{"compound": "Rh2Sb", "space_group": "Pnma", "method": "GGA-PBE", "cell volume per atom [Å³/atom]": 16.4, "experiment": "volume 15.89 Å³/atom (diffraction)"}
{"compound": "Cs2TlBiCl6", "space_group": "Fm-3m", "method": "r²SCAN+rVV10", "ΔEf [eV atom⁻¹]": -1.71}
{"compound": "CsTm(SO4)2", "space_group": "P-3m1", "method": "r²SCAN", "remark": "4f levels left out", "calculated energy gap [eV]": 6.25}
{"compound": "alpha-ZrNCl", "space_group": "Pmmn", "method": "HSE06+D3", "calculated min. direct gap [eV]": 2.94, "theoretical density [g cm⁻³]": 4.11, "E_hull (compound itself excluded from the hull) [meV atom⁻¹]": 72, "experiment": "ZrNCl (R-3m): smallest direct gap 3.4 eV (at an unstated temperature, by optical absorption)"}
{"compound": "LiEuCl3", "space_group": "Pnma", "method": "r²SCAN", "ΔEf [eV atom⁻¹]": -2.45}
{"compound": "YFeO4", "space_group": "I4_1/amd", "method": "GGA-PBE", "magnetization M [Bohr magnetons per atom]": 0.00}
{"compound": "Mg3Cd5", "space_group": "I4/mmm", "method": "r²SCAN", "ΔEf [eV atom⁻¹]": -0.06}
{"compound": "CrBr3", "space_group": "Pm-3m", "method": "r²SCAN+U", "cell volume per atom [Å³/atom]": 32.4, "experiment": "CrBr3 (R-3): volume 25.74 Å³/atom (diffraction)"}
{"compound": "Rb3MnO4", "space_group": "P21/m", "method": "GGA-PBE", "theoretical density [g cm⁻³]": 3.73, "cohesion energy [eV atom⁻¹]": 4.04}
{"compound": "MnCoSi2", "space_group": "P2_1", "method": "r²SCAN", "ΔEf [eV atom⁻¹]": -0.36}
{"compound": "Ba2Mg14Al3", "space_group": "R-3m", "method": "GGA-PBEsol", "ΔEf [eV atom⁻¹]": -0.10}
{"compound": "KLiWO4", "space_group": "P63", "method": "GGA-PBE", "theoretical density [g cm⁻³]": 3.74, "E_hull (compound itself excluded from the hull) [meV atom⁻¹]": -23, "cohesion energy [eV atom⁻¹]": 5.60}